Computed values

Q: What does rSCAN give for rhombohedral LaFe₃B₄O₁₂ in R32 (+1.5% biaxial strain in the (0001) plane, other dimensions held) (remark: not the ground state)?
A: The net magnetization is 0.75 μB per atom.

Q: What does LDA give for CrBr2 in P42/mnm (at 3 GPa)?
A: The net magnetization is 1.33 μB per atom.

Q: What does r²SCAN give for monoclinic Cs₄Co₂O₅ in C2/c?
A: The net magnetization is 0.00 μB per atom.

In the lab, PtFe (P4/mmm) shows a net moment of 1.7 μB/atom.
Task: estimate the r²SCAN result for L10 PtFe.
Answer: net magnetization 1.75 μB per atom

Task: estimate the PBEsol result for orthorhombic Sr₃Ru₂SnO₉ in Cmmm (+1.5% biaxial strain in the (001) plane).
Answer: net magnetization 0.26 μB per atom

Task: estimate the r²SCAN result for hexagonal MoVTe₄ in P6̄m2.
Answer: net magnetization 0.17 μB per atom

Task: estimate the PBEsol result for cubic Ru₇Co in Im3̄m.
Answer: net magnetization 0.40 μB per atom

In the lab, unstrained NaFeO2 (R-3m) shows a saturation moment per atom of 1.25 μB (in a saturating field, pulsed-field magnetization to 25 T).
Task: estimate the PBEsol+U result for monoclinic NaFeO₂ in C2/m (+2% biaxial strain in the (001) plane).
Answer: net magnetization 0.00 μB per atom

Experimentally, unstrained Fe0.3333Co0.3333Ni0.3333 (alloy, Fm-3m) has a saturation moment per atom of 1.7 μB (5 K, SQUID magnetometry).
Task: estimate the LDA result for tetragonal FeCoNi in I4mm (-2% biaxial strain in the (100) plane).
Answer: net magnetization 1.54 μB per atom

Q: What does PBEsol give for tetragonal FeCo₇ in P4/mmm (-1.5% uniaxial strain along [100])?
A: The net magnetization is 1.73 μB per atom.

Measurements on FeSi (phase not stated) find a saturation moment per atom of 0.1 μB (5 K, disordered alloy, per Fe atom, magnetisation measurements).
Task: estimate the PBE result for FeSi in P6/mmm.
Answer: net magnetization 0.59 μB per atom

Q: What does PBE+U give for orthorhombic Sc₂CrO₅ in Cmc2₁?
A: The net magnetization is 0.25 μB per atom.

Q: What does PBE0 give for alpha-quartz-type FePO4 in P3121 (remark: not the ground state)?
A: The net magnetization is 0.83 μB per atom.

Q: What does r²SCAN give for trigonal Li₆TiCr₂F₁₈ in P3̄m1?
A: The net magnetization is 0.15 μB per atom.

Q: What does LDA give for trigonal VSnS₂Se₂ in P3m1 (+1.6% biaxial strain in the (0001) plane, other dimensions held)?
A: The net magnetization is 0.17 μB per atom.

Q: What does PBE+U give for InFeF6 in P42nm?
A: The net magnetization is 0.62 μB per atom.

Task: estimate the LDA result for trigonal VSSe in P3m1 (on the lattice of SnSSe).
Answer: net magnetization 0.38 μB per atom

Task: estimate the PBEsol result for cubic MgCuMn₄O₈ in F4̄3m.
Answer: net magnetization 0.64 μB per atom

Measurements on Ni0.75Pt0.25 (alloy) find a saturation moment per atom of 0.44 μB.
Q: What does WC give for orthorhombic PtNi₃ in Cmmm?
A: The net magnetization is 0.52 μB per atom.

Q: What does PBEsol give for cubic PbVSe₃ in Pm3̄m (remark: not the ground state; doubtful)?
A: The net magnetization is 0.24 μB per atom.

Task: estimate the PBEsol result for rhombohedral La₂MnFeO₆ in R3̄ (+1% uniaxial strain along [0001]) (remark: not the ground state).
Answer: net magnetization 0.10 μB per atom

Task: estimate the PBE result for cubic PbVO3 in Pm-3m (at 12 GPa) (remark: doubtful).
Answer: net magnetization 0.07 μB per atom

Q: What does PBE give for trigonal LiCrS₂ in P3̄m1 (on the lattice of LiTiS2)?
A: The net magnetization is 0.75 μB per atom.

Task: estimate the PBE result for cubic Fe₄Co₃Ni in Im3̄m.
Answer: net magnetization 2.13 μB per atom

Task: estimate the PBE result for NbMn3Ag2C in Fd-3m.
Answer: net magnetization 1.18 μB per atom

Q: What does TPSS give for orthorhombic Na₄Fe₃ZnAs₄ in Pmm2?
A: The net magnetization is 0.69 μB per atom.

Q: What does HSE06 give for a sheet of VTe2?
A: The net magnetization is 0.33 μB per atom.

Task: estimate the PBE+U result for tetragonal Na₂FeP₂O₇ in P4̄2₁m.
Answer: net magnetization 0.00 μB per atom

Task: estimate the PBEsol result for CsRbFe4As4 in C2/m (spins alternating (110) planes).
Answer: net magnetization 0.00 μB per atom

Task: estimate the PBE+U result for orthorhombic K₃YNi₂O₆ in Pnnm.
Answer: net magnetization 0.00 μB per atom

Task: estimate the PBEsol+U result for Cr2O3 in R-3c (+1% biaxial strain in the (0001) plane).
Answer: net magnetization 0.00 μB per atom

Task: estimate the HSE06 result for rhombohedral Sr₃EuSi₈ in R32.
Answer: net magnetization 0.58 μB per atom